Simulation summary

Task: estimate the r2SCAN result for reidite (ZrSiO4) (I41/a) (at 8 GPa).
Answer: volume 10 Å³/atom
As measured, ZrSiO4 (I41/a) at ambient pressure has a volume of 10.09 Å³/atom (diffraction).

Task: estimate the rev-vdW-DF2 result for CO2 (Fm-3m).
Answer: volume 7 Å³/atom
Experimentally, CO2 (Pa-3) has a volume of 14.82 Å³/atom (150 K, diffraction).

Task: estimate the PBEsol result for the cobalt germanide CoGe4 (P3121).
Answer: volume 16 Å³/atom

Q: What does SevenNet-0 (machine-learned potential) give for the strontium cadmium fluoride SrCd2F6 (C2/m)?
A: The volume is 18 Å³/atom.

Task: estimate the rev-vdW-DF2 result for CaPS3 (R-3).
Answer: volume 23 Å³/atom

Q: What does PBEsol give for intermetallic TaTi (P4/nmm)?
A: The volume is 17 Å³/atom.

Task: estimate the PBEsol result for In6O (R-3m).
Answer: volume 30 Å³/atom

Q: What does HSE06 give for BaMgAsO4F (C2/c)?
A: The volume is 14 Å³/atom.

Q: What does PBEsol give for ordered GaAs0.4Sb0.6 (I-4m2)?
A: The volume is 26 Å³/atom.

Task: estimate the r2SCAN result for intermetallic Y3Cu4Al2 (C2/m).
Answer: volume 19 Å³/atom

Task: estimate the PBEsol result for the barium iridium nickel oxide Ba2IrNiO6 (Fm-3m).
Answer: volume 13 Å³/atom

Q: What does r2SCAN give for Ca4RhAg3 (R-3m)?
A: The volume is 24 Å³/atom.

Q: What does r2SCAN give for Ag2SbGaSe4 (Ama2)?
A: The volume is 28 Å³/atom.

Task: estimate the PBEsol result for the zinc gallium tin nitride ZnGa2SnN4 (Pm).
Answer: volume 12 Å³/atom

Task: estimate the CHGNet 0.3.0 (machine-learned potential) result for Li2CdSiS2Se2 (Cc) (-1.5% biaxial strain in the (001) plane).
Answer: volume 23 Å³/atom

Q: What does rev-vdW-DF2 give for AuSe2Br6 (P-1) (at 2 GPa)?
A: The volume is 28 Å³/atom.

Q: What does PET-OMAD-S (machine-learned potential) give for ordered SrAgP0.5Sb0.5 (P-6m2) (+4.5% biaxial strain in the (10-10) plane)?
A: The volume is 27 Å³/atom.

Q: What does PBEsol give for the titanium chromium nitride Ti3CrN4 (R-3m)?
A: The volume is 9 Å³/atom.

Task: estimate the PBEsol result for Na2LaSbTe3S (Pm).
Answer: volume 30 Å³/atom

Task: estimate the HSE06 result for Na2Ta2Se3S (P3m1).
Answer: volume 19 Å³/atom

Q: What does PBEsol give for HfZr2O (C2) (at 3 GPa)?
A: The volume is 17 Å³/atom.

Task: estimate the PBEsol result for intermetallic Ti3MoRu3Co (P4mm) (+2% biaxial strain in the (100) plane).
Answer: volume 14 Å³/atom

Task: estimate the HSE06+D3(BJ) result for the tungsten vanadium tin sulfide W2VSnS8 (Imm2).
Answer: volume 18 Å³/atom

Q: What does HSE06 give for intermetallic Au4In (Imma)?
A: The volume is 19 Å³/atom.

Task: estimate the PBEsol result for Mn2FePt2CoAl2 (P-4m2).
Answer: volume 13 Å³/atom

Q: What does r2SCAN give for the zirconium nitride Zr4N3 (R3m) (+0.8% biaxial strain in the (0001) plane)?
A: The volume is 14 Å³/atom.

Task: estimate the SevenNet-l3i5 (machine-learned potential) result for intermetallic TiCu2Al (Pm-3m).
Answer: volume 14 Å³/atom
As measured, TiCu2Al (Fm-3m) has a volume of 13.66 Å³/atom (diffraction).

Q: What does TM give for intermetallic PrAuAl3 (I4mm)?
A: The volume is 20 Å³/atom.

Q: What does PET-MAD-S 1.6+D3(BJ) (machine-learned potential) give for C16H22Br6F2N2Sn (P-1)?
A: The volume is 12 Å³/atom.
Experimentally, C16H22Br6F2N2Sn (P-1) has a volume of 12.91 Å³/atom (296 K, diffraction).

Task: estimate the PBEsol result for intermetallic AgCu4CoSn2 (Pmm2).
Answer: volume 14 Å³/atom

Q: What does r2SCAN+rVV10 give for CH3N3O2S (P-1) (+3% uniaxial strain along [001])?
A: The volume is 11 Å³/atom.
Experimentally, unstrained CH3N3O2S (P-1) has a volume of 11.45 Å³/atom (120 K, diffraction).

Q: What does PBEsol give for the cadmium magnesium telluride CdMg5Te6 (P3m1)?
A: The volume is 34 Å³/atom.